Simulation summary

Q: What does r2SCAN give for a (110) film of Pd4AuCu (about 12 Å thick)?
A: The electron work function is 5.15 eV.

Task: estimate the HSE06 result for the (100) facet of rubidium calcium trichloride [P4/mbm, No. 127] (11.1 Å film).
Answer: calculated electronic band gap 6.10 eV

Q: What does r2SCAN give for Sc<sub>6</sub>As<sub>2</sub>S [C2/m, No. 12]?
A: The Debye temperature (elastic) is 439.0 K.

Q: What does r2SCAN give for the (100) facet of Ni<sub>4</sub>Au<sub>2</sub>Sn<sub>7</sub> [C2/m, No. 12] (13.2 Å film)?
A: The density of states within about 0.2 eV of the Fermi energy is 0.437 states/eV per atom.

Q: What does optB88-vdW give for a neutral vacancy on the La sublattice in La<sub>2</sub>Pd<sub>4</sub>NiSb<sub>3</sub> [P-4m2, No. 115] (30-atom cell)?
A: The density of states within about 0.4 eV of the Fermi energy is 0.806 states/eV per atom.

Q: What does HSE06 give for a Se-on-Te substitution in Au<sub>3</sub>NbTe<sub>4</sub> [P-43m, No. 215] (1 in 16)?
A: The calculated largest eigenvalue gap in the neighborhood of the Fermi level is 1.567 eV and the calculated energy of the lowest unoccupied state relative to the highest occupied state is 1.567 eV.

Q: What does PBEsol give for a neutral Sc-on-Al antisite defect in Mg<sub>4</sub>Sc<sub>5</sub>Al [P4/mmm, No. 123] (40-atom cell)?
A: The density of states within about 0.4 eV of the Fermi energy is 1.099 states/eV per atom.

Task: estimate the SOGGA result for a Ga-on-Ge substitution (site 3 of 3) in La<sub>2</sub>Pt<sub>3</sub>AgGe<sub>4</sub> [C222, No. 21] (1 in 12) (remark: doubtful: it includes the strain energy of another functional's geometry).
Answer: substitutional energy 0.23 eV

Task: estimate the HSE12 result for a freestanding sheet of LiSnBr<sub>3</sub> [Cmc2<sub>1</sub>, No. 36] (1 layer).
Answer: E<sub>vac</sub> − E<sub>VBM</sub> 7.13 eV

Q: What does DD-RSH-CAM give for a Cr-on-Ta substitution in rhombohedral double perovskite Ba<sub>2</sub>BiTaO<sub>6</sub> (1 in 4) (remark: doubtful: the run may have ended in a false, metastable or unconverged electronic or spin state)?
A: The calculated largest eigenvalue gap in the neighborhood of the Fermi level is 2.739 eV, the calculated energy of the lowest unoccupied state relative to the highest occupied state is 0.000 eV, the cell spin magnetic moment is 1 μ_B and the highest spin magnetic moment among all atomic sites is 2.656 μ_B.
As measured, Ba2BiTaO6 (R-3) has a band gap of 3.2 eV (film, 40 nm, optical absorption).

Task: estimate the r²SCAN+SOC result for a Pb-on-Ag substitution (next to 5 Ag and 7 Au) in Au<sub>7</sub>Ag<sub>5</sub> [C2/m, No. 12] (1 in 15).
Answer: density of states within about 0.4 eV of the Fermi energy 0.270 states/eV per atom

Q: What does PBEsol give for a K-on-Rb substitution in cubic perovskite RbUO<sub>3</sub> (1 in 7)?
A: The a-axis lattice constant is 4.307 Å, the mean distance between the dopant and its 12 nearest neighbours is 3.031 Å and the volumetric strain based on volume per atom is -0.249 %.

Task: estimate the HSE06 result for a Mn-on-Ir substitution in Ca<sub>5</sub>Ir<sub>3</sub>O<sub>12</sub> [P-62m, No. 189] (1 in 6) (remark: doubtful: the cells may be in different spin or electronic states, so their differences needn't come from the stated change).
Answer: substitutional energy -5.48 eV

Q: What does BEEF-vdW give for SrAsH [P2<sub>1</sub>/m, No. 11]?
A: The directionally averaged hole effective mass (harmonic mean) is 0.274 m₀.

Q: What does HSE06 give for the (11-20) facet of Li<sub>4</sub>BaBi<sub>2</sub> [R-3m, No. 166] (12.1 Å film)?
A: The average nearest-neighbour interatomic distance is 2.881 Å, the film thickness (nucleus to nucleus) is 9.670 Å and the minimum distance between any two atoms is 2.675 Å.

Q: What does PBEsol give for Al<sub>4</sub>PN<sub>3</sub> [Pm-3m, No. 221]?
A: The cell volume per atom is 10.4 Å³ per atom.

Task: estimate the HSE06 result for the (001) surface of Au5Ag2 [C2/c] (3.7 Å film).
Answer: calculated electronic band gap 0.00 eV

Task: estimate the PBEsol+DMFT result for Ti<sub>2</sub>Nb<sub>2</sub>CN<sub>3</sub> [C2/m, No. 12].
Answer: largest paramagnetic-state d-shell local moment at long times 0.076 μ_B and largest instantaneous d-electron local moment 1.611 μ_B

Task: estimate the rev-vdW-DF2 result for a Te-on-I substitution in rhombohedral antimony(III) iodide [R-3, No. 148] (1 in 24).
Answer: cell spin magnetic moment 0.998 μ_B and highest spin magnetic moment among all atomic sites 0.323 μ_B

Q: What does BLYP give for the (001) surface of LaRh4Sn6 [I-42m] (4.8 Å film) (remark: doubtful: it includes the strain energy of another functional's geometry)?
A: The γ<sub>surf</sub> is 0.59 J/m^2.

Task: estimate the HSE06 result for Cu<sub>3</sub>AgZn<sub>2</sub>Si<sub>2</sub>S<sub>8</sub> [C2, No. 5].
Answer: ΔH<sub>f</sub> -0.67 eV per atom

Task: estimate the SevenNet-l3i5 (machine-learned potential) result for Ti<sub>2</sub>V<sub>2</sub>C<sub>3</sub>N [R-3m, No. 166].
Answer: shear modulus (VRH average) 159.0 GPa, Hill-averaged Young's modulus 403.2 GPa, C11 481.1 GPa, C12 170.6 GPa, C13 208.7 GPa and C33 472.0 GPa
In experiments on Ti2V2C3N (alloy, Fm-3m), the Young's modulus is 450 GPa (sound velocity).

Task: estimate the HISS result for Cl substituting for O in CuAl2O4 [Fd-3m] (3.12% Cl).
Answer: cell spin magnetic moment 7 μ_B and highest spin magnetic moment among all atomic sites 0.832 μ_B

Q: What does HSE06 give for a neutral Ca-on-Mo antisite defect (site 1 of 2) in CaMo<sub>6</sub>Te<sub>6</sub> [P-6, No. 174] (26-atom cell)?
A: The calculated largest eigenvalue gap in the neighborhood of the Fermi level is 0.754 eV and the calculated energy of the lowest unoccupied state relative to the highest occupied state is 0.754 eV.